Calculated properties

Calculations on PdNi in R3̄m with GGA-PBEsol yield a cell volume per atom of 12.7 Å^3/atom. Calculations on cubic perovskite SrNbO₃ in Pm3̄m with SevenNet-0 (machine-learned potential) yield a cell volume per atom of 13.7 Å^3/atom. As measured, SrNbO3 (Pnma) has a volume of 13.07 Å³/atom (diffraction). With r²SCAN, we obtain for Cu₂InAlO₄ in P3̄m1 a cell volume per atom of 11.8 Å^3/atom. Calculations on In5GaAs2P4 in Pm with DFT-LDA yield a cell volume per atom of 24.8 Å^3/atom. With r²SCAN, we obtain for ordered Sn₀.₂₅Si₀.₇₅ in P3m1 a cell volume per atom of 23.5 Å^3/atom. With GGA-PBE, we obtain for SrPt₃O₄ in Pm3̄n a cell volume per atom of 13.0 Å^3/atom. Calculations on Al2GaB3N6 in Cm with GGA-PBEsol yield a cell volume per atom of 8.3 Å^3/atom. Calculations on Mg3NiO4 in Pm-3m with GGA-PBE (remark: not the ground state) yield a cell volume per atom of 9.4 Å^3/atom. Calculations on Ta3Mo3N4 in P4mm with GGA-PBEsol yield a cell volume per atom of 11.4 Å^3/atom. Calculations on MgNb₂O₅ in Cmcm with GGA-PBEsol yield a cell volume per atom of 12.3 Å^3/atom. With r²SCAN, we obtain for inverse perovskite Sc₃InC a cell volume per atom of 18.7 Å^3/atom. Calculations on Hf₂ZrTiS₈ in P2/m with PBE+D3(BJ) yield a cell volume per atom of 20.9 Å^3/atom. With rigid-ion Morse (force field), we obtain for ScAl3O6 in P-3m1 a cell volume per atom of 9.5 Å^3/atom. With DFT-LDA, we obtain for ordered InSe₀.₅S₀.₅ in Pmn2₁ a cell volume per atom of 23.7 Å^3/atom. With PET-MAD-S 1.6+D3(BJ) (machine-learned potential), we obtain for PbSnO₂ in P4/nmm a cell volume per atom of 19.4 Å^3/atom. With GGA-PBE, we obtain for Sr₂NbTiO₆ in P4/mmm a cell volume per atom of 12.9 Å^3/atom. With r²SCAN, we obtain for ordered In₀.₅Al₀.₅N in P3m1 a cell volume per atom of 12.9 Å^3/atom. With GGA-PBEsol, we obtain for Li₃Sb in Immm a cell volume per atom of 17.1 Å^3/atom. As measured, Li3Sb (Fm-3m) has a volume of 17.75 Å³/atom (diffraction). With GGA-PBEsol, we obtain for MoNiSi in F-43m a cell volume per atom of 14.2 Å^3/atom. With GGA-PBEsol, we obtain for Ge₃C in P3m1 a cell volume per atom of 17.1 Å^3/atom. Calculations on FeCoB₂ in Amm2 with MACE-MPA-0 (machine-learned potential) yield a cell volume per atom of 7.8 Å^3/atom. Calculations on MoAl2 in Cmmm with GGA-PBE yield a cell volume per atom of 15.3 Å^3/atom. With RPBE, we obtain for Li₄Mg₃Bi in Im3̄m a cell volume per atom of 21.3 Å^3/atom. With GFN1-xTB (tight binding), we obtain for InGa3As4 in P-4m2 a cell volume per atom of 24.3 Å^3/atom.